DFT results

Within DFT-r2SCAN, tetragonal Pd₂CoCuIn₈ (I4/mmm, No. 139) is found to have a formation enthalpy of -0.24 eV per atom.
Zr4HfWPd2Si8 (Cm) was studied in DFT-PBEsol, where its V/N equals 16.0 A^3/atom.
Within DFT-PBEsol, a neutral Zn vacancy in La2NiZnO6 (C2/m) (40-atom cell, from the pure elements) is found to have a defect formation energy of 4.66 eV.
Within PET-OMat-S (machine-learned potential), the orthorhombic Mg₄La₂PtAg (010) surface (Amm2, No. 38) (slab thickness = 6.6 Å) is found to have a specific surface energy of 0.83 J/m2.
Within r2SCAN+D3(BJ), an atomically thin sheet of monoclinic CdSbI (P2₁/m, No. 11) (2 monolayers) is found to have a cleavage energy Ecl of 0.19 J/m2.
Neutral interstitial Rb in tetragonal Rb₂CaCl₂I₂ (I4/mmm, No. 139) (cell size N_atoms = 35) was studied in DFT-HSE06, where its calculated widest band gap in the vicinity of the Fermi level equals 4.975 eV and its calculated gap between the highest occupied and lowest unoccupied levels equals 0.000 eV.
O incorporated on the N sublattice in rhombohedral P₄N₃Cl₁₁ (R3, No. 146) (1-in-6 replacement) was studied in r2SCAN+rVV10 (remark: doubtful: it includes the strain energy of another functional's geometry), where its energy of substitution equals -0.84 eV.
Within HLE17, high-pressure δ-V₂O₅ is found to have a calculated bandgap energy of 1.27 eV. When V2O5 (Pmmn) is measured, the band gap is 2.4 eV.
Neutral interstitial Bi in tetragonal ordered Cs₀.₅Rb₀.₅CaBi (P4mm, No. 99) (cell size N_atoms = 24) was studied in DFT-HSE06 (remark: doubtful), where its calculated widest band gap in the vicinity of the Fermi level equals 0.443 eV.
A neutral He interstitial in tetragonal MgLa₂Pd₂ (P4/mbm, No. 127) (pure-element reservoirs, 30-atom supercell) was studied in r2SCAN+SOC (remark: doubtful: it includes the strain energy of another functional's geometry), where its defect formation energy equals 1.28 eV.
Within DFT-HSE06, the (11-20) surface of Hg3ZnSe2Te2 (R3m) (6.6 Å film) is found to have a valence band maximum below the vacuum level of 5.63 eV.
Neutral interstitial Lu in cubic LuF₃ (Pm3̄m, No. 221) (cell size N_atoms = 32) was studied in DD-r2SCANH, where its calculated widest band gap in the vicinity of the Fermi level equals 6.916 eV, its calculated gap between the highest occupied and lowest unoccupied levels equals 3.701 eV and its net spin magnetization integrated over the cell equals 1 Bohr magnetons.
TiSi3C4 (Amm2) was studied in PBE0-1/3, where its calculated widest band gap in the vicinity of the Fermi level equals 3.664 eV and its calculated gap between the highest occupied and lowest unoccupied levels equals 3.664 eV.
A film with its surfaces parallel to the (001) planes of Fe₃Co₄ (slab thickness ca. 10 Å, Miller indices {100} in the underlying cubic lattice, Pd substitution at the outermost Co positions) was studied in vdW-DF-cx+SOC, where its N(E) within ~0.2 eV of EF equals 0.773 states/eV per atom, its maximum local spin moment equals 2.872 Bohr magnetons and its largest orbital moment magnitude on any atom equals 0.071 Bohr magnetons.
the trigonal TiWP₂ (112̄0) surface (P3̄m1, No. 164) (slab thickness = 11.2 Å) was studied in optB86b-vdW, where its vacuum work function equals 4.58 eV.
CaPd2PAs (I4mm) was studied in WC (remark: doubtful: it includes the strain energy of another functional's geometry), where its formation enthalpy equals -0.84 eV per atom.
A neutral Mg-on-Pd antisite (site 5 of 5) in Mg3Pd12Al (P4/mmm) (32-atom cell) was studied in DFT-r2SCAN, where its mean radial displacement of the defect's first coordination shell (positive outward) equals 0.021 angstrom and its largest displacement of a host atom equals 0.181 angstrom.
Within HISS, S incorporated on the O sublattice (6-fold site) in antiferrodistortive SrTiO₃ (1-in-24 replacement) is found to have a calculated widest band gap in the vicinity of the Fermi level of 3.507 eV and a calculated gap between the highest occupied and lowest unoccupied levels of 3.507 eV. Experimentally, undoped SrTiO3 (perovskite, I4/mcm) has a band gap of 3.26 eV (single crystal, 3 K, optical absorption).
Within DFT-r2SCAN, hexagonal Ir₃Co₁₁ (P6̄m2, No. 187) is found to have a N(E) within ~0.4 eV of EF of 0.907 states/eV per atom, an electron spin polarization in an energy window around EF of -49.67 %, a Hill shear modulus of 99.06 GPa, a modulus of elasticity (Hill average) of 261.8 GPa, a single-crystal elastic constant C11 of 392.2 GPa and a single-crystal elastic constant C12 of 209.1 GPa.
Within DFT-HSE06, the hexagonal Y₄ZnC₂Bi (112̄0) surface (P6̄m2, No. 187) (slab thickness = 9.1 Å) is found to have a calculated bandgap energy of 0.00 eV.
tetragonal Ba₂IrGaN (P4/mmm, No. 123) was studied in rMS-RPBEl, where its N(E) within ~0.4 eV of EF equals 0.586 states/eV per atom.
Within r2SCAN+D3(BJ), an atomically thin sheet of monoclinic ordered Sb₂S₀.₅Te₂.₅ (Cm, No. 8) (1L) (remark: doubtful) is found to have a valence band maximum below the vacuum level of 5.01 eV.
Within DFT (LDA), the (110) surface of ScPtAgZn (F-43m) (11.3 Å film) (remark: doubtful: it includes the strain energy of another functional's geometry) is found to have a specific surface energy of 1.44 J/m2.
Within DFT-PBEsol, the monoclinic TaNb₆Mo₂ (100) surface (C2/m, No. 12) (slab thickness = 9.7 Å) is found to have a vacuum work function of 3.90 eV.